DFT results

- O₄Sn₂Ti (P4₂/mbc): DD-r2SCANH with spin-orbit coupling calculated energy band gap 2.13 eV [measured: optical gap 1.5 eV (roughly, the onset of the photovoltage, at an unstated temperature, by surface photovoltage spectroscopy, on a powder)]
- CsCu3O4 (Cmmm): PBE ΔE_f -0.68 eV/atom